formula	space group	functional	result	measured
orthorhombic mercury tantalum oxide (Hg2Ta2O7)	Imma	DFT (r2SCAN)	formation energy -2.12 eV/atom	-
LiScSi	P-62m	DFT (r2SCAN)	total magnetic moment per atom 0.00 Bohr magnetons per atom	-
monoclinic barium lanthanum niobium oxide (Ba2LaNbO6)	C2/m	hybrid DFT (HSE06)	computed electronic band gap 4.58 eV	-
orthorhombic thallium aluminum fluoride (TlAlF4)	Cmcm	hybrid DFT (HSE06)	cell volume per atom 15.3 Å^3/atom	TlAlF4 (P4/mmm): volume 14.23 Å³/atom (diffraction)